Calculated properties

Tl5Cd2Te5 in #12
functional: r²SCAN+rVV10
volume: 34 A^3/atom

YCr2SbO8 in P21
functional: r²SCAN+U
volume: 14 A^3/atom

TaMoSe2S2 in #187
functional: optB86b-vdW
volume: 20 A^3/atom

Hf3SiN2 in P63/mmc
functional: DFT (r2SCAN)
volume: 14 A^3/atom

BaPtIn6 in #123
functional: DFT (r2SCAN)
volume: 26 A^3/atom

MnGaSn in #139
functional: DFT (r2SCAN)
volume: 19 A^3/atom

AsCl2F in #62
functional: DFT (r2SCAN)
volume: 26 A^3/atom

Sc4GeTe3 in #221
functional: DFT (r2SCAN)
volume: 24 A^3/atom

FePd6 in #166
functional: DFT (r2SCAN)
volume: 15 A^3/atom

scheelite-type HfGeO4
functional: r²SCAN+rVV10
volume: 10 A^3/atom
experimental value: volume 10.34 Å³/atom (diffraction)

As2S2O9 in #14
functional: DFT (r2SCAN)
volume: 15 A^3/atom
experimental value: volume 14.13 Å³/atom (diffraction)

La2InN in Cmcm
functional: DFT (r2SCAN)
volume: 24 A^3/atom

Sc3Hf5N8 in #166
functional: DFT (r2SCAN)
volume: 11 A^3/atom

ZB InP
functional: DFT (r2SCAN)
volume: 26 A^3/atom
experimental value: volume 25.41 Å³/atom (diffraction)

Na4P2S6 in #12
functional: hybrid DFT (HSE06)
volume: 23 A^3/atom

HfSe2S in #2
functional: rev-vdW-DF2
volume: 22 A^3/atom

K3Tl3Bi2 in Cmcm
functional: DFT (r2SCAN)
volume: 38 A^3/atom

Ca3Ni6RuB2 in #166
functional: DFT (r2SCAN)
volume: 13 A^3/atom

Ru3Si in #225
functional: DFT (r2SCAN)
volume: 14 A^3/atom

Sn2Te3 in #129
functional: r²SCAN+rVV10
volume: 32 A^3/atom

Y2Ni4GaSi3 in #115
functional: DFT (r2SCAN)
volume: 15 A^3/atom

delafossite CuAlO2 in #166
functional: DFT (r2SCAN)
volume: 10 A^3/atom
experimental value: volume 10.04 Å³/atom (diffraction)

MgZn2Sb2 in #164
functional: optB86b-vdW
volume: 24 A^3/atom

ordered MgSe0.5S0.5 in #33
functional: hybrid DFT (HSE06)
volume: 24 A^3/atom